Simulation summary

Q: What does HSE06 hybrid DFT give for Se2 Tl1 Y1 (R-3m) (on the lattice of ScTlSe2)?
A: The calculated electronic band gap is 1.4 eV.

Task: estimate the HSE06 hybrid DFT result for Co5 Fe2 Ni1 (I4/mmm) (-2% uniaxial strain along [001]).
Answer: calculated electronic band gap 0.0 eV

Q: What does mBJ give for skippenite (Bi2Se2Te) (R-3m) (+2.4% uniaxial strain along [0001])?
A: The calculated electronic band gap is 1.4 eV.
In the lab, unstrained Bi2Se2Te (alloy, R-3m) shows a band gap of 0.25 eV (ARPES at 10-80 K).

Task: estimate the GLLB-SC result for Al5 In1 N6 (P3m1).
Answer: calculated electronic band gap 2.7 eV

Task: estimate the r2SCAN meta-GGA result for In5GaAs4Sb2 (Pmm2).
Answer: calculated electronic band gap 0.0 eV

Task: estimate the HSE06 hybrid DFT result for As2 O8 Pb1 Ti1 (P-3).
Answer: calculated electronic band gap 4.3 eV

Task: estimate the SCAN0 result for S6 Sr3 W1 (C2/m).
Answer: calculated electronic band gap 1.9 eV

Q: What does evGW@r²SCAN give for InAlO3 (R3c)?
A: The calculated electronic band gap is 4.9 eV.

Task: estimate the HSE06 hybrid DFT result for Ir2PtAl3 (P4/mmm).
Answer: calculated electronic band gap 0.0 eV

Q: What does DD-r²SCANH give for La1 N2 O2 Si1 Y1 (P3m1)?
A: The calculated electronic band gap is 2.7 eV.

Q: What does evGW0@r²SCAN give for alpha-tetrafluoromethane (+1% biaxial strain in the (001) plane)?
A: The calculated electronic band gap is 15.2 eV.

Task: estimate the MN12-SX result for wolframite-type magnesium molybdate.
Answer: calculated electronic band gap 4.2 eV
Experimentally, MgMoO4 (C2/m) has an optical gap of 4.97 eV (the energy at which the edge's Urbach tails converge, from 100 to 500 K, by optical absorption, on a single crystal).